DFT results

Q: What does PBEsol give for PdAgSn4 (P4/mmm)?
A: The phonon-limited resistivity at 300 K is 16 μΩ cm.

Q: What does MS2 give for TiNbAlN (P-6m2)?
A: The formation energy is -1.0 eV/atom.

Q: What does PET-OMAD-S (machine-learned potential) give for LaTaNbAu2 (I-4m2)?
A: The formation energy is -0.1 eV/atom.

Task: estimate the r²SCAN result for Cs2CaCd2Se4 (C2/m) (-3% biaxial strain in the (010) plane, other dimensions held) (remark: without LO-TO splitting).
Answer: highest zone-center phonon frequency 221 cm-1

Q: What does PBEsol give for C54 TiSi2 (under uniaxial strain of +2.4% in the [001] direction, other dimensions fixed) (remark: doubtful)?
A: The energy relative to the unstrained cell is 9.653 meV/atom.

Q: What does PBEsol give for CaCoOS (Cmc21) (+1.5% shear strain between [010] and [100])?
A: The highest zone-centre vibration of the computed cell is 602.5 cm⁻¹, the largest spin moment on one atom is 1.815 μB, the energy relative to the unstrained cell is 0.405 meV/atom and the shear stress is 0.555 GPa.
When unstrained CaCoOS (P63mc) is measured, the ordered moment is 2.72 μB (for Co, 8 K, neutron powder diffraction).

Task: estimate the r²SCAN result for FeRu2In (R-3m).
Answer: bulk modulus 203 GPa

Q: What does HSE06+D3(BJ) give for Hf4ZrS9Te (P3m1) (+1.5% uniaxial strain along [11-20])?
A: The density of states within about 0.4 eV of the Fermi level is 0.150 states/eV per atom, the energy relative to the unstrained cell is 1.996 meV/atom and the uniaxial stress, positive in tension is 1.986 GPa.

Q: What does PET-OMat-S (machine-learned potential) give for Sc2RuPd (P4/mmm)?
A: The bulk modulus is 120 GPa.

Q: What does r2SCAN+D3(BJ)-ATM give for BrF5 (Cmc21)?
A: The volume is 15 Å³/atom.

Q: What does HSE06 give for Ba2OsBiO6 (R-3) (remark: not the ground state)?
A: The largest spin moment on one atom is 1.695 μB.

Q: What does WC give for Mg4AsSe2Cl (I4/mmm) (remark: doubtful: it includes the strain energy of another functional's geometry)?
A: The formation energy is -1.2 eV/atom.

Task: estimate the HSEsol result for double perovskite Ba2CaWO6 (Fm-3m).
Answer: calculated band gap 4.3 eV
In the lab, Ba2CaWO6 (I4/m) shows a band gap of 3.6 eV (powder, diffuse reflectance).

Task: estimate the PET-OMat-S (machine-learned potential) result for Mn2Mo (I4/mmm) (remark: without LO-TO splitting).
Answer: highest zone-center phonon frequency 266 cm-1

Q: What does HSE12s give for GdAgO2 (R-3m)?
A: The net magnetic moment is 1.8 μB/atom.

Q: What does r²SCAN give for Ta2NbCN2 (Imm2)?
A: The formation energy is -1.0 eV/atom.

Q: What does PBEsol give for Y6MoO12 (R-3) (uniaxial [11-20] strain of +1.5%)?
A: The volume is 13 Å³/atom.

Q: What does rVV10 give for BiSb3S2Te4 (R3m)?
A: The mean electron effective mass is 0.20 m_e.

Task: estimate the MACE-MPA-0 (machine-learned potential) result for α-Sn (Fd-3m) ((001) plane strained biaxially by +2.4%).
Answer: energy relative to the unstrained cell 4.962 meV/atom and mean in-plane stress, positive in tension 0.893 GPa

Q: What does PET-MAD-S 1.6 (machine-learned potential) give for ZrRu2Si (Fm-3m) (uniaxial [001] strain of -3%)?
A: The energy relative to the unstrained cell is 18.48 meV/atom and the uniaxial stress, positive in tension is -13.76 GPa.

Q: What does DD-PBE0 give for SnSiS2Se2 (C2) (on the lattice of GeSiS2Se2)?
A: The calculated band gap is 2.8 eV.

Q: What does WC give for MgHfO3 (R-3) (remark: doubtful)?
A: The hole mass (harmonic mean over directions) is 2.105 m_e.

Task: estimate the PET-OMAD-S (machine-learned potential) result for YZr3N4 (Pm-3m).
Answer: volume 12 Å³/atom

Q: What does HSE06 give for PbZn3S4 (P-43m)?
A: The formation energy is -0.7 eV/atom.

Task: estimate the PBEsol result for LiBeAs (P4/nmm) ((100) plane strained biaxially by +1.5%).
Answer: energy relative to the unstrained cell 2.697 meV/atom and mean in-plane stress, positive in tension 2.070 GPa

Task: estimate the PBEsol result for Ba2MgCaSe4 (P2/m) (remark: without LO-TO splitting).
Answer: highest zone-center phonon frequency 220 cm-1

Task: estimate the r²SCAN result for Y6InBiO2 (Fm-3m) (under uniaxial strain of +1% in the [110] direction, other dimensions fixed).
Answer: density of states within about 0.2 eV of the Fermi level 0.899 states/eV per atom, energy relative to the unstrained cell 0.883 meV/atom and uniaxial stress, positive in tension 1.162 GPa

Q: What does r²SCAN give for Rb2YGaBr6 (R-3)?
A: The volume is 37 Å³/atom.

Task: estimate the HSEsol result for TaCuGeSi (P4/nmm).
Answer: volume 14 Å³/atom

Q: What does vdW-DF-cx give for HfZrSnSe6 (R3)?
A: The formation energy is -1.0 eV/atom.

Q: What does rSCAN give for Y2ZnAl (P4/mmm)?
A: The calculated band gap is 0.0 eV.

Q: What does r²SCAN give for ordered W0.375Mo0.625 (P4/mmm) (same cell size and shape as W3Cr5)?
A: The density of states within about 0.2 eV of the Fermi level is 0.457 states/eV per atom.